Crystal & Symmetry & System & Theory & Remark & Result & measured \\
\hline
Mg$_{3}$Al$_{2}$O$_{6}$ & R3m & - & mBJ & - & theoretical largest eigenvalue gap in the neighborhood of the Fermi level 5.798 eV; theoretical E$_{LUMO}$ − E$_{HOMO}$ 5.798 eV & - \\
rock-salt RbF & - & cesium at the rubidium position, site fraction 1/16 & HSE06+D3(BJ) & - & theoretical largest eigenvalue gap in the neighborhood of the Fermi level 7.271 eV; theoretical E$_{LUMO}$ − E$_{HOMO}$ 7.271 eV & undoped RbF (NaCl structure, Fm-3m): band gap = 10.3 eV \\
AlB3N4 & Pm & neutral N vacancy (site 3 of 4), 32-atom cell & HSE06@PBE & doubtful & theoretical largest eigenvalue gap in the neighborhood of the Fermi level 1.188 eV & - \\
HfS2 & - & Sb substituting for S in a sheet, 4.17% Sb & hybrid DFT (HSE06) & doubtful: the k-mesh, or the interpolation on it, may be too coarse & theoretical largest eigenvalue gap in the neighborhood of the Fermi level 0.488 eV; theoretical E$_{LUMO}$ − E$_{HOMO}$ 0.488 eV & - \\
Ba$_{2}$PbTiO$_{6}$ & Fm-3m & - & hybrid DFT (HSE06) & - & theoretical largest eigenvalue gap in the neighborhood of the Fermi level 2.541 eV; theoretical E$_{LUMO}$ − E$_{HOMO}$ 2.541 eV & - \\
SnSSe & C2 & - & HSEsol & - & theoretical largest eigenvalue gap in the neighborhood of the Fermi level 1.204 eV; theoretical E$_{LUMO}$ − E$_{HOMO}$ 1.204 eV & SnSSe (alloy, P-3m1): band gap = 1.59 eV (nanostructure, diffuse reflectance) \\
α-Bi$_{2}$SeO$_{5}$ & Aem2 & - & PBEsol+D3 & - & theoretical largest eigenvalue gap in the neighborhood of the Fermi level 2.785 eV; theoretical E$_{LUMO}$ − E$_{HOMO}$ 2.785 eV & - \\
GeSi5N8 & F-43m & neutral Si vacancy (6-fold site), 28-atom cell & GFN1-xTB (tight binding) & - & theoretical largest eigenvalue gap in the neighborhood of the Fermi level 3.489 eV; theoretical E$_{LUMO}$ − E$_{HOMO}$ 0.000 eV & - \\
GaS & - & Te substituting for S in a sheet, 1 in 18 & DFT (LDA) & - & theoretical largest eigenvalue gap in the neighborhood of the Fermi level 1.967 eV; theoretical E$_{LUMO}$ − E$_{HOMO}$ 1.967 eV & - \\
Ge$_{2}$HfN$_{4}$ & Cc & carbon at the nitrogen position (site 4 of 4), site fraction 1/16 & DFT-PBEsol & - & theoretical largest eigenvalue gap in the neighborhood of the Fermi level 1.012 eV; theoretical E$_{LUMO}$ − E$_{HOMO}$ 0.277 eV & - \\
Rb3CsCl3I & Pm-3m & Se substituting for I, 1 in 4 & RPBE & - & theoretical largest eigenvalue gap in the neighborhood of the Fermi level 3.989 eV; theoretical E$_{LUMO}$ − E$_{HOMO}$ 0.000 eV & - \\
SiGe & P3m1 & neutral Ge-on-Si antisite (site 4 of 4), 32-atom cell & DFT (r2SCAN) & - & theoretical largest eigenvalue gap in the neighborhood of the Fermi level 0.454 eV; theoretical E$_{LUMO}$ − E$_{HOMO}$ 0.454 eV & Si0.5Ge0.5 (alloy, amorphous): optical gap = 1.45 eV (film, hydrogenated a-Si,Ge:H, about 50 at.% Ge, glow discharge, Tauc plot) \\